Calculated properties

## InNa$_{2}$SbBr$_{6}$ (R3)
rev-vdW-DF2 results
harmonic average of the effective mass of holes over crystal directions: 0.595 mₑ

## indium(III) antimonide (InSb) (I4$_{1}$/amd)
r2SCAN+D3(BJ)-ATM results
mean atomic volume: 26.7 Å³/atom
experiment: InSb (F-43m): volume = 34.12 Å³/atom (diffraction)

## Hf3Co2In3 (P-62m)
LDA results
remark: doubtful: it includes the strain energy of another functional's geometry
enthalpy of formation: -0.39 eV per atom

## SrCsSb (P4/nmm)
HSE06 results
theoretical lowest direct bandgap: 1.987 eV
harmonic average of the effective mass of holes over crystal directions: 1.032 mₑ

## Ag$_{5}$Sr (F$\bar{4}$3m), 0.5 GPa
HSE06 results
mean atomic volume: 21.4 Å³/atom
experiment: Ag5Sr (P6/mmm) at ambient pressure: volume = 21.29 Å³/atom (diffraction)

## beryllium silicon nitride (BeSiN$_{2}$) (I$\bar{4}$2d)
r2SCAN results
mean clamped-ion dielectric constant: 4.138
orientationally averaged refractive index in the long-wavelength limit: 2.034
birefringence Δn (n$_{e}$ − n$_{o}$): -0.038

## ordered Mg$_{0.25}$Zn$_{0.25}$Cd$_{0.5}$Se (Cm)
LAK results
remark: doubtful: it includes the strain energy of another functional's geometry
enthalpy of formation: -0.98 eV per atom

## Cd4Zn2Se2Te3S (P1), -1% biaxial strain in the (100) plane
MACE-MPA-0 (machine-learned potential) results
mean atomic volume: 29.7 Å³/atom

## Rb2LiRhBr6 (P-3m1)
r2SCAN results
remark: doubtful
harmonic average of the effective mass of holes over crystal directions: 2.580 mₑ

## B2 RhMn, +1.6% biaxial strain parallel to (110)
r2SCAN results
mean atomic volume: 14.1 Å³/atom
experiment: unstrained RhMn (Pm-3m): volume = 14.10 Å³/atom (diffraction)

## Al$_{2}$CuNi (I$\bar{4}$m2)
EAM (force field) results
remark: doubtful: it relaxed to a cell whose proportions differ from the given one's by over 8%; without LO-TO splitting
top zone-centre optical mode: 304 cm-1

## lead sulphide (PbS) (P2$_{1}$/m)
PBEsol results
remark: without LO-TO splitting
top zone-centre optical mode: 251 cm-1
experiment: PbS (Fm-3m): highest zone-centre phonon = 65 cm⁻¹ (at 300 K)

## ordered MgSe$_{1.5}$S$_{0.5}$ (Pm)
PET-MAD-S 1.6 (machine-learned potential) results
enthalpy of formation: -0.92 eV per atom

## AlGa$_{2}$As$_{3}$ (P3m1), +1.2% biaxial strain parallel to (0001)
DD-PBE0 results
theoretical electronic band gap: 1.06 eV

## ScRhCuAu (Pmmm), on the lattice of ScRhPtAu
HSE06 results
mean density of states in a window of roughly ±0.2 eV centred on E$_{F}$: 0.152 states/eV per atom
⟨v$_{F}$⟩: 7.085 10⁵ m/s

## AuGeTe$_{4}$ (C2/m)
r2SCAN results
enthalpy of formation: 0.01 eV per atom